[hybrid DFT (HSE06)] HgAs2 in #164: computed direct gap Eg^dir = 1.43 eV
[r²SCAN+rVV10] Cs2CuVS4 in #15: computed direct gap Eg^dir = 1.68 eV
[hybrid DFT (HSE06)] NaAgF4 in #12: computed direct gap Eg^dir = 3.48 eV
[hybrid DFT (HSE06)] TlAgPb2F6 in #156: computed direct gap Eg^dir = 4.65 eV
[hybrid DFT (HSE06)] ordered AuBr0.75Cl0.25 in #44: computed direct gap Eg^dir = 2.55 eV
[hybrid DFT (HSE06)] MgTiTeO6 in #102: computed direct gap Eg^dir = 3.60 eV
[hybrid DFT (HSE06)] CuTaO3 in #167: computed direct gap Eg^dir = 2.16 eV; vs experimental value: band gap 2.23 eV (powder, diffuse reflectance)
[r²SCAN+rVV10] CsMnFeTe3 in #20: computed direct gap Eg^dir = 0.72 eV
[DFT (r2SCAN)] double perovskite Sr2HoRuO6 (remark: 4f levels left out): computed direct gap Eg^dir = 1.27 eV
[HSEsol] K4YAc6Cl25 in #6: computed direct gap Eg^dir = 5.26 eV, density = 4.09 g/cm3, energy relative to competing phases = 35 meV atom⁻¹
[r²SCANh] barium nitride hydride (Ba2NH) in #166: computed direct gap Eg^dir = 2.21 eV, density = 5.01 g/cm3, energy relative to competing phases = 10 meV atom⁻¹
[r²SCAN+rVV10] Sr2Mn2BiAs3 in Imm2: computed direct gap Eg^dir = 0.42 eV
[hybrid DFT (HSE06)] Tl3SnSbSe4 in Cm: computed direct gap Eg^dir = 0.66 eV
[hybrid DFT (HSE06)] BaMg2F6 in #225: computed direct gap Eg^dir = 9.59 eV, density = 3.94 g/cm3, energy relative to competing phases = 27 meV atom⁻¹
[HSEsol] CsCaBi in #62: computed direct gap Eg^dir = 1.72 eV, density = 5.23 g/cm3, energy relative to competing phases = 62 meV atom⁻¹
[hybrid DFT (HSE06)] BaMgN2H2 in #140: computed direct gap Eg^dir = 3.10 eV, density = 4.46 g/cm3, energy relative to competing phases = 63 meV atom⁻¹
[hybrid DFT (HSE06)] vacancy-ordered double perovskite cesium hexabromopalladate(IV): computed direct gap Eg^dir = 1.47 eV
[hybrid DFT (HSE06)] glaserite-type K3ScV2O8: computed direct gap Eg^dir = 4.80 eV
[DFT (r2SCAN)] LiAg2F6 in Pc: computed direct gap Eg^dir = 0.30 eV
[hybrid DFT (HSE06)] FePdF5 in #15: computed direct gap Eg^dir = 3.41 eV
[r²SCANh] double perovskite Ba2YBiO6: computed direct gap Eg^dir = 3.84 eV, density = 7.03 g/cm3, energy relative to competing phases = 6 meV atom⁻¹
[hybrid DFT (HSE06)] Li2BaGeS4 in #121: computed direct gap Eg^dir = 3.22 eV; vs experimental value: band gap 3.66 eV (powder)
[hybrid DFT (HSE06)] BeSO4 in Cc: computed direct gap Eg^dir = 8.95 eV
[r²SCAN+rVV10] Pb3(CO3)2F2 in C2: computed direct gap Eg^dir = 4.41 eV
[hybrid DFT (HSE06)] NaMgBi in #129: computed direct gap Eg^dir = 0.77 eV, computed Eg^SOC = 0.15 eV
[DFT (PBE)] KBa3CuO4 in #107: computed direct gap Eg^dir = 2.21 eV
[r²SCANh] Li2BeCl4 in #121: computed direct gap Eg^dir = 7.75 eV, density = 1.80 g/cm3, energy relative to competing phases = 6 meV atom⁻¹
[hybrid DFT (HSE06)] LiC2O2 in C2/m: computed direct gap Eg^dir = 4.05 eV
[r²SCAN+D4] orpiment (arsenic trisulfide): computed direct gap Eg^dir = 2.41 eV; vs experimental value: As2S3 (phase not stated): smallest direct gap 2.9 eV (single crystal, optical absorption and reflectivity)
[hybrid DFT (HSE06)] CsPSO6 in #1: computed direct gap Eg^dir = 7.12 eV
[hybrid DFT (HSE06)] Na2YbCdSb2 in Pmc21: computed direct gap Eg^dir = 0.82 eV
[hybrid DFT (HSE06)] Na2MgGeS4 in #82: computed direct gap Eg^dir = 3.99 eV